According to r2SCAN, orthorhombic Cu<sub>2</sub>GeSe<sub>3</sub> (Imm2) (-1.5% equibiaxial strain in (001)) has a longest Ge–neighbour distance in the first coordination sphere of 2.496 Å and an out-of-plane strain normal to (001) of 1.860 %.
At the PET-OMat-S (machine-learned potential) level, rhombohedral CuMnSeTe (R3m) (remark: not the ground state) shows a formation enthalpy of -0.15 eV atom⁻¹.
At the PBEsol level, tetragonal Ag<sub>2</sub>InSbO<sub>5</sub> (P4mm) shows a D(E) averaged from about 0.2 eV below to about 0.2 eV above E<sub>F</sub> of 0.524 states/eV per atom.
At the SCAN level, HfZrSnO6 (hafnium zirconium tin oxide) (P3m1, trigonal) (remark: doubtful: it includes the strain energy of another functional's geometry) shows a formation enthalpy of -3.09 eV atom⁻¹.
At the r2SCAN level, an isolated sheet of HfSe<sub>2</sub> (in the HfS<sub>2</sub> lattice) shows an E<sub>vac</sub> − E<sub>VBM</sub> of 5.53 eV.
At the PBE level, orthorhombic NbWO<sub>4</sub> (Cmmm) (+0.8% axial strain in the [010] direction) shows a D(E) averaged from about 0.2 eV below to about 0.2 eV above E<sub>F</sub> of 0.478 states/eV per atom.
At the PBEsol level, tetragonal InGa<sub>2</sub>N<sub>3</sub> (I-4m2) (-1% axial strain in the [001] direction) (remark: without LO-TO splitting) shows a highest optical phonon frequency at Γ of 641 cm-1.
At the PBE level, orthorhombic ZrHf<sub>3</sub>O<sub>8</sub> (Pmm2) (remark: doubtful) shows a hole effective mass m<sub>h</sub>* harmonically averaged over directions of 2.801 m_e.
At the PBE level, tetragonal SrPbTi<sub>2</sub>O<sub>6</sub> (P4/mmm) ((001) plane strained biaxially by +2.25%, remaining dimensions unchanged) shows an E(ε) − E(0) of 13.96 meV/atom and a mean in-plane stress σ<sub>∥</sub> (positive = tensile) of 7.947 GPa.
According to r2SCAN+rVV10, monoclinic NbPtTe<sub>4</sub> (P2/m) has a cell volume per atom of 27.4 Å3/atom.
At the PET-OMat-S (machine-learned potential) level, CdCu3O4 (Pm) (+1.2% biaxial strain in the (001) plane) shows an E(ε) − E(0) of 1.167 meV/atom and a mean in-plane stress σ<sub>∥</sub> (positive = tensile) of 1.256 GPa.
According to r2SCAN+D3(BJ), trigonal ScInS<sub>3</sub> (P3m1) has a crystal density of 3.505 g cm⁻³, a mean nearest-neighbour distance of 2.460 Å, a cell length a of 3.909 Å, a c lattice constant of 9.164 Å and an average first-shell bond length around the S site of 2.481 Å.
According to HSE06@PBE, monoclinic Na<sub>2</sub>H<sub>3</sub>CO<sub>4</sub>F (P2<sub>1</sub>/m) (-2% equibiaxial strain in (010)) has a computed lowest direct band-gap energy E<sub>dir</sub> of 7.323 eV.
At the PBE level, monoclinic InGaPSb (Pm) shows a crystal density of 4.969 g cm⁻³ and a mean nearest-neighbour distance of 2.553 Å.
At the RPBE level, cubic Nb (Fm-3m) shows a cell volume per atom of 19.2 Å3/atom. As measured, Nb (Im-3m) has a volume of 18.07 Å³/atom (diffraction).
According to HSEsol, beta-MoSi2 (P6222) (+2.4% uniaxial strain along [1-100], other dimensions held) has a computed bandgap of 0.52 eV.